At the r²SCAN level, Sr2Ge3Al5 (space group P-4m2, #115) shows a volume per atom of 22 Å3/atom.
At the BEEF-vdW level, AuCu4In (space group F-43m, #216) shows a volume per atom of 15 Å3/atom.
In the lab, unstrained BaPbO3 (C2/m) shows a volume of 15.47 Å³/atom (diffraction). According to PBE0, tetragonal barium plumbate (under biaxial strain of +2% in the (100) plane) has a volume per atom of 16 Å3/atom.
At the optB88-vdW level, Nb5Ga (space group P2/m, #10) (+1.5% strain applied along the [100] axis) shows a volume per atom of 18 Å3/atom.
As measured, KAgO (I-4m2) has a volume of 22.34 Å³/atom (diffraction). At the GGA-PBEsol level, KAgO (space group P4/nmm, #129) shows a volume per atom of 17 Å3/atom.
At the HSE06+D3(BJ) level, KSeS7 (space group Cm, #8) shows a volume per atom of 26 Å3/atom.
At the HSE level, Ag2ZnZrTe4 (space group I-4) shows a volume per atom of 33 Å3/atom.
According to LAK, Sn3Si5 (space group Cm) has a volume per atom of 26 Å3/atom.
At the HSE level, MgCuO2 (space group Cmme, #67) (+3% strain applied along the [010] axis) shows a volume per atom of 10 Å3/atom.
At the PET-MAD-S 1.6 (machine-learned potential) level, ordered Sc0.5Al0.5N (space group P-4m2, #115) shows a volume per atom of 12 Å3/atom.
At the GGA-PBEsol level, TiCuAl (space group Imma, #74) shows a volume per atom of 14 Å3/atom.
According to HISS+SOC, Sc4GaAs5 (space group Imm2, #44) has a volume per atom of 27 Å3/atom.
At the r²SCAN+rVV10 level, Si5C (space group P3m1) shows a volume per atom of 17 Å3/atom.
Experimentally, CrSe (P63/mmc) has a volume of 17.69 Å³/atom (diffraction). At the TM level, CrSe (chromium monoselenide) (space group P63/mmc, #194) shows a volume per atom of 18 Å3/atom.
At the WC level, NaCdClBr2 (space group P21/m) shows a volume per atom of 28 Å3/atom.
At the GGA-PBEsol level, NaLi2BiBr6 (space group R3, #146) shows a volume per atom of 27 Å3/atom.
According to vdW-DF-cx, BaIrCoB2 (space group I-4m2, #119) has a volume per atom of 16 Å3/atom.
At the PET-MAD-S 1.6 (machine-learned potential) level, Ga3AlP2As2 (space group R3m, #160) shows a volume per atom of 22 Å3/atom.
At the MACE-MPA-0 (machine-learned potential) level, PdAu2InSb (space group P3m1) (remark: doubtful: it relaxed to a cell whose proportions differ from the given one's by over 8%) shows a volume per atom of 22 Å3/atom.
According to r²SCAN, Mg3Zn3GeO8 (space group C2/m, #12) has a volume per atom of 10 Å3/atom.
According to GGA-PBEsol, BaPtTe (space group I41md, #109) has a volume per atom of 28 Å3/atom.
In experiments on CuSeO3 (P21/c) at ambient pressure, the volume is 13.36 Å³/atom (diffraction). At the r²SCAN+D4 level, CuSeO3 (copper(II) selenite) (space group P-1, #2) (pressure: 4 GPa) (remark: not the ground state) shows a volume per atom of 12 Å3/atom.
At the r²SCAN level, ordered Fe2Sb0.5As0.5 (space group Imma, #74) shows a volume per atom of 15 Å3/atom.
At the Hartree-Fock level, Bi2ScAlO6 (space group R3, #146) (remark: doubtful) shows a volume per atom of 13 Å3/atom.
According to PET-MAD-S 1.6 (machine-learned potential), LaScGa2 (space group P4/mmm, #123) (+1% strain applied along the [001] axis) has a volume per atom of 22 Å3/atom.
At the PBEsol+D3 level, CdHg2ZnTe4 (space group Pmm2) shows a volume per atom of 32 Å3/atom.
According to SevenNet-l3i5 (machine-learned potential), V4Cr (space group I4/m, #87) has a volume per atom of 13 Å3/atom.
According to GGA-PBEsol, Cr2InB (space group P63/mmc, #194) has a volume per atom of 13 Å3/atom.
At the rVV10 level, HPbSeCl (space group C2/m, #12) (under biaxial strain of -1.5% in the (001) plane) shows a volume per atom of 25 Å3/atom.
At the PET-OMat-S (machine-learned potential) level, Ti2NbN3 (space group Immm, #71) shows a volume per atom of 10 Å3/atom.
At the GGA-PBEsol level, Cu2CdTiS2Te2 (space group Fmm2, #42) (pressure: 2 GPa) shows a volume per atom of 23 Å3/atom.
At the GGA-PBEsol level, BaSrCa2P2O (space group I4mm, #107) (-0.5% strain applied along the [001] axis) shows a volume per atom of 24 Å3/atom.